DFT results

Formula, Symmetry, Case, Theory, Remark, Result, experimental value
MgHg₃Zn₂S₆, "P3m1, #156", uniaxial strain ε = -0.75% along [0001], GGA-PBE, -, "energy relative to the unstrained cell 0.389 meV/atom; uniaxial stress, positive in tension -0.572 GPa", -
NaYF₄, "R3̄m, #166", "[0001] axis strained by +1.5%, remaining dimensions unchanged", PET-MAD-S 1.6 (machine-learned potential), -, "energy relative to the unstrained cell 0.664 meV/atom; uniaxial stress, positive in tension 1.028 GPa", -
YGaAl₂N₄, "C2/m, #12", uniaxial strain ε = +1% along [100], GGA-PBEsol, -, mean electron effective mass 0.44 m_e, -
Pt2AgZn, Pmmm, +2% biaxial strain in the (100) plane, PET-MAD-S 1.6 (machine-learned potential), -, lowest optical phonon at the zone centre (negative if imaginary) 67.75 cm⁻¹, -
T′-La₂CuO₄, -, uniaxial strain ε = +1.5% along [100], PET-OMAD-S (machine-learned potential), -, "energy relative to the unstrained cell 2.165 meV/atom; uniaxial stress, positive in tension 3.171 GPa", -
InGa₃Al₂P₆, "P4̄m2, #115", -, GGA-PBEsol, -, calculated band gap 1.30 eV, -
WTiCSi, "R3m, #160", -, GGA-PBE, -, formation energy -0.36 eV/atom, -
PtSi, "P2₁3, #198", -, GGA-PBE, -, density 12.17 g/cm³; mean distance to the nearest neighbour 2.463 Å; lattice constant a 4.957 Å; mean distance from the Pt site to its 13 nearest neighbours 2.914 Å, "PtSi (MnP type, Pnma): density 12.394 g/cm³ (X-ray density)"
MoN, F-43m, -, PBE+D3(BJ), -, density of states within about 0.2 eV of the Fermi level 1.033 states/eV per atom; mean Fermi velocity 3.883 10⁵ m/s; energy relative to the P63mc structure 436.4 meV/atom, -
SbGa₃O₆, "R3, #146", -, SevenNet-l3i5+D3(BJ) (machine-learned potential), -, bulk modulus 155 GPa, -
gamma-CuBr, -, (001) in-plane biaxial strain of +3%, GGA-PBEsol, -, volume 22.1 Å³/atom, unstrained CuBr (F-43m): volume 23.03 Å³/atom (diffraction)
Ca₃CS, "Pm3̄m, #221", -, GGA-PBEsol, -, lowest optical phonon at the zone centre (negative if imaginary) -105.8 cm⁻¹, -
Ti4Si3Ge, P2/m, +2.4% biaxial strain in the (001) plane, optB88-vdW, -, density of states within about 0.2 eV of the Fermi level 0.524 states/eV per atom, -
TiSi₂O₆, "C222, #21", (001) in-plane biaxial strain of +1.5%, rigid-ion Morse (force field), -, volume 15.7 Å³/atom, -
ScAlO₃, "R3c, #161", uniaxial strain ε = +1% along [11̄00], r²SCAN, -, volume 9.8 Å³/atom, unstrained ScAlO3 (Pnma): volume 9.30 Å³/atom (diffraction)
W3ReS8, Pmm2, -, PBE+D3(BJ), -, formation energy -0.82 eV/atom, -
zinc-blende BeO, -, -, vdW-DF2, -, calculated band gap 7.30 eV, "BeO (wurtzite, P63mc): band gap 10.6 eV"
BiGa₃N₄, "Pm, #6", -, PET-MAD-S 1.6 (machine-learned potential), -, volume 13.3 Å³/atom, -
FeTi₂S₃Se, "Cm, #8", -, GGA-PBE, doubtful: it includes the strain energy of another functional's geometry, formation energy -1.05 eV/atom, -
Pb₂ZrTiO₆, "P4mm, #99", -, HSE, -, calculated smallest direct gap 3.962 eV, -
Ta₃Nb₃V₂N₈, "P3m1, #156", -, GGA-PBE, -, calculated band gap 0.00 eV, -
MgFe5O8, Imm2, -, r²SCAN, -, largest spin moment on one atom 4.070 μB, -
CdZn₂O₃, "P3m1, #156", -, LDA, -, volume 12.7 Å³/atom, -
Ge₃SSe₂, "P3̄m1, #164", -, GGA-PBEsol, -, lowest optical phonon at the zone centre (negative if imaginary) -81.93 cm⁻¹, -
spinel Na₂MoO₄, -, (111) in-plane biaxial strain of -0.75%, GGA-PBE, -, volume 13.9 Å³/atom, "unstrained Na2MoO4 (Fd-3m): volume 13.50 Å³/atom (298 K, diffraction)"
In₃Ga₃AlSb₇, "R3m, #160", uniaxial strain ε = -2% along [0001], GGA-PBE, -, lattice constant a 4.546 Å; lattice constant c 76.12 Å; density 5.239 g/cm³; mean distance to the nearest neighbour 2.714 Å; shortest distance from Ga to its first shell of neighbours 2.664 Å; longest distance from Ga to its first shell of neighbours 2.744 Å, -
TaNbB₂, "R3̄m, #166", -, GGA-PBEsol, -, formation energy -0.64 eV/atom, -
MoWO₆, "Amm2, #38", -, GGA-PBE, -, calculated smallest direct gap 1.481 eV, -
Ba₃Si₂, "P4₃2₁2, #96", -, mBJ+SOC, -, calculated smallest direct gap 0.738 eV, -
Ge₃Si, "R3̄m, #166", (0001) in-plane biaxial strain of +1%, GFN1-xTB (tight binding), -, lowest optical phonon at the zone centre (negative if imaginary) 46.11 cm⁻¹, -
SnSiO4, P63, "-3% biaxial strain in the (0001) plane, other dimensions held", rigid-ion Morse (force field), -, "mean in-plane stress, positive in tension -1.910 GPa", -
Al₃PAs₂, "I4̄m2, #119", constrained to the Ga₃PAs₂ lattice, LDA, -, elastic Debye temperature 434.9 K, -